cubic V2HfO7 (#205) was studied in GGA-PBEsol, where its mean atomic volume equals 17.4 Å3/atom. In the lab, it shows a volume of 16.77 Å³/atom (diffraction).
Nb3TaC4 (#65) (+2% (001) biaxial strain) was studied in MACE-MPA-0 (machine-learned potential), where its energy relative to the unstrained structure equals 17.09 meV/atom and its mean biaxial stress (tension positive) equals 11.65 GPa.